DFT results

Q: What does DFT (LDA) give for a (001) slab of Mn-Al compound Mn₄Al₃ (approximately 10 Å thick, {100} in cubic notation, with indium replacing the outermost aluminum)?
A: The density of states within about 0.2 eV of the Fermi energy is 1.012 states/eV per atom, the highest spin magnetic moment among all atomic sites is 0.000 μ_B and the DOS spin polarization near E_F is 11.83 %.

Q: What does DFT-PBEsol give for the (10-10) surface of YScPd2Ga2 (P-3m1) (11.4 Å film)?
A: The density of states within about 0.2 eV of the Fermi energy is 0.798 states/eV per atom.

Task: estimate the hybrid DFT (HSE06) result for the Ag-Cu compound Ag₇Cu (Cmmm).
Answer: density of states within about 0.2 eV of the Fermi energy 0.229 states/eV per atom

Q: What does hybrid DFT (HSE06) give for a (1 1 0)-oriented surface of Ti-Co-Cu compound Ti₂CoCu (Fm3̄m) (thickness t = 8.4 Å)?
A: The density of states within about 0.2 eV of the Fermi energy is 0.544 states/eV per atom.

Q: What does MS-PBEl give for a (1 1 0)-oriented surface of Co-Pt compound CoPt₃ (P4/mmm) (thickness t = 7.7 Å) (remark: doubtful)?
A: The density of states within about 0.2 eV of the Fermi energy is 0.944 states/eV per atom.

Q: What does r2SCAN+SOC give for a (101̄0)-oriented surface of Ta-W compound Ta₄W₅ (P3̄m1) (thickness t = 15.7 Å)?
A: The density of states within about 0.2 eV of the Fermi energy is 0.776 states/eV per atom.

Q: What does DFT (r2SCAN) give for K2N2F (C2/m)?
A: The density of states within about 0.2 eV of the Fermi energy is 0.455 states/eV per atom.

Task: estimate the DFT (r2SCAN) result for ruthenium palladium phosphide (RuPdP) (F4̄3m).
Answer: density of states within about 0.2 eV of the Fermi energy 0.388 states/eV per atom and mean Fermi speed 7.291 10⁵ m/s

Q: What does MGGAC give for a (101̄0)-oriented surface of Hf₄CN₃ (P3̄m1) (thickness t = 13.6 Å)?
A: The density of states within about 0.2 eV of the Fermi energy is 0.247 states/eV per atom.

Q: What does hybrid DFT (HSE06) give for a (0 0 1)-oriented surface of Co-Ga compound CoGa₂ (Cmcm) (thickness t = 12.1 Å)?
A: The density of states within about 0.2 eV of the Fermi energy is 0.310 states/eV per atom.

Task: estimate the optB86b-vdW result for a (1 0 0)-oriented surface of barium silver gallium germanide (BaAgGaGe₂) (I4̄m2) (thickness t = 4.6 Å).
Answer: density of states within about 0.2 eV of the Fermi energy 0.542 states/eV per atom

Task: estimate the PBEsol+SOC result for a (1 0 0)-oriented surface of barium copper germanide (BaCuGe₃) (I4mm) (thickness t = 6.8 Å) (remark: doubtful).
Answer: density of states within about 0.2 eV of the Fermi energy 0.516 states/eV per atom

Task: estimate the DFT (r2SCAN) result for a (1 0 0)-oriented surface of copper bismuth oxide (CuBiO₃) (Pnma) (thickness t = 6.6 Å).
Answer: density of states within about 0.2 eV of the Fermi energy 0.524 states/eV per atom

Q: What does hybrid DFT (HSE06) give for terbium copper germanide (TbCuGe) (P6₃mc)?
A: The density of states within about 0.2 eV of the Fermi energy is 0.104 states/eV per atom, the DOS spin polarization near E_F is 54.22 % and the highest spin magnetic moment among all atomic sites is 5.941 μ_B.

Task: estimate the DFT (LDA) result for a nanosheet of niobium sulfide (Nb₃S₄) (P3̄m1) (1-layer).
Answer: density of states within about 0.2 eV of the Fermi energy 0.288 states/eV per atom

Q: What does v2-sregTM give for ZrCd (P4/nmm)?
A: The density of states within about 0.2 eV of the Fermi energy is 0.726 states/eV per atom and the mean Fermi speed is 3.862 10⁵ m/s.

Task: estimate the MVS result for the (010) surface of TiTaNi2Si2 (Amm2) (5.9 Å film).
Answer: density of states within about 0.2 eV of the Fermi energy 0.684 states/eV per atom

Task: estimate the r2SCAN+rVV10 result for SrZrPI (R3m).
Answer: density of states within about 0.2 eV of the Fermi energy 0.388 states/eV per atom and mean Fermi speed 1.584 10⁵ m/s

Task: estimate the hybrid DFT (HSE06) result for a (0 0 1)-oriented surface of Ta-Ni-Cu compound TaNi₆Cu₅ (P2/m) (thickness t = 12.2 Å).
Answer: density of states within about 0.2 eV of the Fermi energy 0.333 states/eV per atom

Q: What does BEEF-vdW give for zirconium titanium niobium nitride (Zr₂TiNbN₄) (P6̄m2)?
A: The density of states within about 0.2 eV of the Fermi energy is 0.431 states/eV per atom.

Task: estimate the r2SCAN+rVV10 result for a (0 1 0)-oriented surface of tantalum nickel phosphide (TaNiP) (Pnma) (thickness t = 3.6 Å).
Answer: density of states within about 0.2 eV of the Fermi energy 0.447 states/eV per atom

Task: estimate the HISS result for a (101̄1)-oriented surface of scandium chromium germanide (ScCr₆Ge₆) (P6/mmm) (thickness t = 3.8 Å).
Answer: density of states within about 0.2 eV of the Fermi energy 0.256 states/eV per atom

Task: estimate the TM result for AlB2-type CrB₂.
Answer: density of states within about 0.2 eV of the Fermi energy 0.657 states/eV per atom, mean Fermi speed 3.186 10⁵ m/s, DOS spin polarization near E_F 47.71 % and highest spin magnetic moment among all atomic sites 1.404 μ_B
In experiments on CrB2 (P6/mmm), the ordered moment is 0.5 μB (hexagonal C32 (AlB2-type), single crystal, for Cr, neutron scattering).

Q: What does hybrid DFT (HSE06) give for alpha-ZrSi?
A: The density of states within about 0.2 eV of the Fermi energy is 0.195 states/eV per atom.